| Formula | Symmetry | System | Method | Remark | Result | lab value |
|---|---|---|---|---|---|---|
| cubic MgOsYLa | F-43m | - | PBE | - | ΔHf 0.05 eV per atom | - |
| orthorhombic Cu3Ni | Cmme | - | vdW-DF | - | ΔHf 0.03 eV per atom | - |
| tetragonal InNi4Tm7Ge12 | P4/m | - | PBE | - | average volume per atom 18.6 Å³/atom | - |
| h-scandium nitride | - | - | PBE | - | average volume per atom 13.5 Å³/atom | ScN (Fm-3m): volume = 10.94 Å³/atom (diffraction) |
| tetragonal Al3Co3NbTi | P-4m2 | - | PBEsol | - | calculated density 6.247 g/cm3; average nearest-neighbor distance 2.606 Å; unit-cell parameter a 3.685 Å; lattice constant c 7.801 Å; average nearest-neighbor distance at the 12-coordinate Nb site 2.683 Å | - |
| tetragonal SmB5P | P4mm | +3.6% strain along the [001] axis, no transverse cell relaxation | PBE | - | total magnetic moment per atom 0.83 Bohr magnetons per atom | - |
| LaAlSc2O6 | P-3m1 | - | PBEsol | - | average volume per atom 13.0 Å³/atom | - |
| trigonal ordered Mg0.25Zn0.75O | P3m1 | - | PBEsol | - | average volume per atom 11.9 Å³/atom | - |
| TeCr3O8 | Pm | - | PBEsol | - | total magnetic moment per atom 0.50 Bohr magnetons per atom | - |
| trigonal lanthanum scandate | P3m1 | - | PBE | doubtful: it includes the strain energy of another functional's geometry | ΔHf -3.30 eV per atom | - |
| hexagonal BiSbAs2Cl2 | P-6m2 | - | PBE+D3(BJ) | - | calculated density 6.505 g/cm3; average nearest-neighbor distance 2.957 Å; unit-cell parameter a 3.364 Å; lattice constant c 14.36 Å; average nearest-neighbor distance at the 6-coordinate Sb site 2.871 Å | - |
| Hf4CN3 | Pmmm | +2.4% uniaxial strain along [001] | PBE | - | calculated bandgap 0.00 eV | - |
| monoclinic ordered GaP0.5As0.25Sb0.25 | Pm | lattice fixed to that of In4P2AsSb | PBE | doubtful | VRH shear modulus G 25.18 GPa; Hill Young's modulus EH 50.06 GPa; isotropic Poisson ratio (VRH) -0.006; longitudinal wave velocity of the polycrystalline aggregate 3.648 km s⁻¹; transverse acoustic velocity vT in polycrystalline form 2.587 km s⁻¹; Debye temperature from elastic constants 269.7 K | - |
| cubic BaTiO3 | Pm-3m | -3.6% uniaxial strain along [111], other dimensions held | GW (G₀W₀@PBE) | - | calculated direct band gap 3.004 eV | unstrained BaTiO3 (Pm-3m): band gap = 3.41 eV (thermal gap from high-temperature equilibrium conductivity (above 600 C), conductivity minimum vs PO2) |
| trigonal TiAsCl | P3m1 | ε_biax = -1% in the (0001) plane | TASK | - | calculated direct band gap 1.200 eV | - |
| Hf2TiRuN4 | Pmmm | at 2 GPa | LDA | - | electronic density of states near the Fermi level (within about 0.2 eV) 0.479 states/eV per atom | - |